- PdIn6 in P4/mmm: DFT-r2SCAN lattice constant a 4.532 Å, lattice constant c 8.369 Å, density 7.685 g/cm³, mean distance to the nearest neighbour 2.910 Å
- orthorhombic ordered NbSe$_{0.5}$S$_{0.5}$ in Pmm2, no. 25, Pmm2 ordered phase, 50% dissimilar pairs: DFT-r2SCAN lattice constant a 3.359 Å, lattice constant b 3.395 Å, lattice constant c 11.79 Å, density 7.333 g/cm³, mean distance to the nearest neighbour 2.538 Å
- TiCoGe in P-62m: DFT-PBEsol lattice constant a 6.088 Å, lattice constant c 3.719 Å, density 7.488 g/cm³, mean distance to the nearest neighbour 2.438 Å; vs expt.: a = 6.222, c = 3.727 Å (Fe2P type, hexagonal, X-ray diffraction)
- In6AsSb5 in Pmm2: DFT-r2SCAN lattice constant a 4.585 Å, lattice constant b 13.78 Å, lattice constant c 6.469 Å, density 5.577 g/cm³, mean distance to the nearest neighbour 2.776 Å
- monoclinic In$_2$HfSiO$_7$ in Cm, no. 8: DFT-HSE06 lattice constant a 6.580 Å, lattice constant b 8.847 Å, lattice constant c 5.217 Å, density 6.114 g/cm³, mean distance to the nearest neighbour 1.826 Å, β of the conventional cell 101.3 °
- MoZrTi2O8 in P422, at 4.5 GPa: DFT-r2SCAN lattice constant a 4.971 Å, lattice constant c 4.858 Å, density 5.684 g/cm³, mean distance to the nearest neighbour 1.930 Å, shortest distance from O to its first shell of neighbours 1.886 Å, longest distance from O to its first shell of neighbours 1.886 Å
- rhombohedral RbNdO$_2$ in R$\bar{3}$m, no. 166: DFT-PBEsol lattice constant a 3.581 Å, lattice constant c 19.37 Å, density 6.059 g/cm³, mean distance to the nearest neighbour 2.509 Å; vs expt.: a = 3.638, c = 19.58 Å (diffraction)
- CoCu4In3 in P3m1: DFT-PBEsol lattice constant a 2.932 Å, lattice constant c 17.15 Å, density 8.551 g/cm³, mean distance to the nearest neighbour 2.581 Å
- rhombohedral YScIn$_2$N$_4$ in R3m, no. 160: DFT-r2SCAN lattice constant a 3.329 Å, lattice constant c 64.27 Å, density 6.775 g/cm³, mean distance to the nearest neighbour 2.324 Å, shortest distance from Sc to its first shell of neighbours 2.273 Å, longest distance from Sc to its first shell of neighbours 2.323 Å
- Sr2Os4GeP3 in Amm2, at 9 GPa: DFT-r2SCAN lattice constant a 5.793 Å, lattice constant b 5.793 Å, lattice constant c 10.07 Å, density 10.83 g/cm³, mean distance to the nearest neighbour 2.492 Å, shortest distance from Os to its first shell of neighbours 2.308 Å
- cubic Au$_2$CuSn in Fm$\bar{3}$m, no. 225, under 2 GPa: DFT-r2SCAN lattice constant a 6.533 Å, density 13.73 g/cm³, mean distance to the nearest neighbour 2.829 Å, shortest distance from Cu to its first shell of neighbours 2.829 Å, longest distance from Cu to its first shell of neighbours 2.829 Å, change in volume -1.772 %
- hexagonal iron(II) sulfide in P$\bar{6}$m2, no. 187, under 6 GPa: DFT-PBEsol (remark: not the ground state) lattice constant a 3.110 Å, density 6.028 g/cm³, mean distance to the nearest neighbour 2.305 Å, shortest distance from Fe to its first shell of neighbours 2.305 Å, longest distance from Fe to its first shell of neighbours 2.305 Å, change in volume -4.857 %; vs expt.: FeS (phase not stated) at ambient pressure: density 4.7 g/cm³ (298 K)